Simulation summary

Calculations on the neutral V_Mg defect (site 2 of 2) in Sn3CdMg2O6 (space group Cm) (48-atom cell, from the pure elements) with SevenNet-0+D3(BJ) (machine-learned potential) yield a defect formation energy of 4.7 eV.
Measurements on bulk ZnAl2Se4 (I-4) find a band gap of 3.52 eV (13 K, optical energy gap). With sX-LDA, we obtain for zinc aluminum selenide(101) (space group I-42m) (4.9 Å film) a calculated band gap of 1.8 eV.
Calculations on the neutral V_Pd defect (site 2 of 3) in In3Pd4CaSr2 (space group P-4m2) (30-atom cell) with DFT-HSE06 yield a density of states within about 0.4 eV of the Fermi level of 0.459 states/eV per atom.
With DFT-r2SCAN, we obtain for Pb6Te3SeS2 (space group Pmmm) an energy of formation of -0.6 eV per atom.